crystal, space group, case, theory, remark, theoretical bandgap [eV], observed
Au₂CuSn, R3m, "biaxial ε_∥ = -1.5%, (101̄0) plane", HSE06, -, 0.0, -
Pt₈Pd₃Au, C2/m, -, r²SCAN, -, 0.0, -
LuTiSn, P4/nmm, -, HSE06, -, 0.0, -
DyVO4, I41/amd, -, HSE03, -, 3.7, "band gap = 3.65 eV (powder, diffuse reflectance)"
Ti₃NbN₄, Pmm2, -, PBEsol+DMFT, -, 0.0, -
CdHgZn2S4, Cm, at 2 GPa, DD-r2SCANH, -, 2.5, -
La₂Ru₄ZnSn₃, P4̄m2, -, HSE06, -, 0.0, -
SrMoF₆, I4/m, -2% axial strain in the [110] direction, vdW-DF-C09, -, 0.0, -
RaS₂, C2/c, "+1.6% biaxial strain in (001), no Poisson relaxation", r²SCAN, -, 2.1, -
GaAl₅PAs₅, P3m1, "+2.4% biaxial strain in (0001), no Poisson relaxation", HSE06, -, 1.8, -
K₂Na₂OSe, P4mm, "biaxial ε_∥ = -1.6%, (100) plane", WC, -, 1.8, -
Rb₂Na₄Ag₂S₃O, Pm, -, r²SCAN, doubtful: two programs disagree under PBEsol, 2.3, -
ordered Ge₀.₅Si₀.₅C, R3m, under an applied pressure of 15 GPa, PBEsol, doubtful: the gap is so narrow that the bands may be crossed or inverted, 0.0, -
HfSnSi₂CGe₃, Cm, -, r2SCAN+SOC, -, 0.0, -
AgRhS2, R-3m, -, HSE06, -, 1.7, -
CaTaNbO₆, Cm, -, evGW0@r2SCAN, -, 6.3, -
AuCu₄Ag, F4̄3m, -, r2SCAN+SOC, -, 0.0, -
SrCu₂Ga, C2/m, -, HISS, -, 0.0, -
CaLi₂In, Fm3̄m, -, r²SCAN, -, 0.0, -
ordered Si₀.₅Sn₀.₅, Amm2, -, LDA, -, 0.0, -
delafossite CoPdO₂, R3̄m, -, vdW-DF-cx, -, 0.0, "band gap = 0 eV (a metal, no gap)"
CaMg2Bi2, P-3m1, -, DSH, -, 1.0, -
Ag₂CdTiSe₂Te₂, Fmm2, -, HSE06, -, 0.9, -
ordered Zr₀.₅Ti₀.₅SeTe, P3m1, -, HSE06+D3(BJ), -, 0.0, -
vacancy-ordered double perovskite Rb₂TeBr₆, -, cell parameters taken from Cs₂TeBr₆, PBEsol, -, 1.9, "unstrained Rb2TeBr6 (Fm-3m): optical gap = 2.07 eV (powder, UV-visible absorption edge)"
BaLa₂Ir, R3m, -, PBEsol, -, 0.0, -
zincblende BP, -, -, BLYP, -, 1.6, band gap = 2.1 eV (indirect)
ordered In₀.₃₇₅Ga₀.₆₂₅Se₀.₆₂₅S₀.₃₇₅, P3m1, under an applied pressure of 2 GPa, HSE06+D3(BJ), -, 1.5, -
ordered Rb₀.₅K₀.₅AuSe₀.₅S₀.₅, Amm2, -, PBE0, -, 3.5, -
TiF, R3̄m, "+2% biaxial strain in (0001), no Poisson relaxation", r²SCAN, -, 0.0, -
ZrNiCuAl, P6₃mc, -, HISS, -, 0.0, -
wurtzite SiGe, P63mc, +2.4% biaxial strain in the (0001) plane, r²SCAN, -, 0.3, "Si0.5Ge0.5 (alloy, amorphous): optical gap = 1.45 eV (film, hydrogenated a-Si,Ge:H, about 50 at.% Ge, glow discharge, Tauc plot)"